Calculated properties

1. F$_2$KNa (No. 166): DFT (PBEsol) cell volume per atom 23 Å³/atom
2. HgMgSe$_2$ (No. 115): DFT (PBEsol) cell volume per atom 28 Å³/atom
3. Al$_2$Ga$_2$GeSb$_2$Te (No. 5): MACE-MPA-0 (machine-learned potential) cell volume per atom 29 Å³/atom
4. half-Heusler LuNiSb (F-43m), at 2 GPa: DFT (PBEsol) cell volume per atom 19 Å³/atom; vs observed: LuNiSb (F-43m) at ambient pressure: volume 20.04 Å³/atom (diffraction)
5. NTaV$_2$ (No. 12): PET-OMat-S (machine-learned potential) cell volume per atom 13 Å³/atom
6. Hf3Se3S2Te (P1): rVV10 cell volume per atom 26 Å³/atom
7. Pd$_2$Sc$_3$Zn (No. 123): hybrid DFT (HSE06) cell volume per atom 18 Å³/atom
8. GaIO$_6$Si (No. 149): DFT (PBEsol) cell volume per atom 10 Å³/atom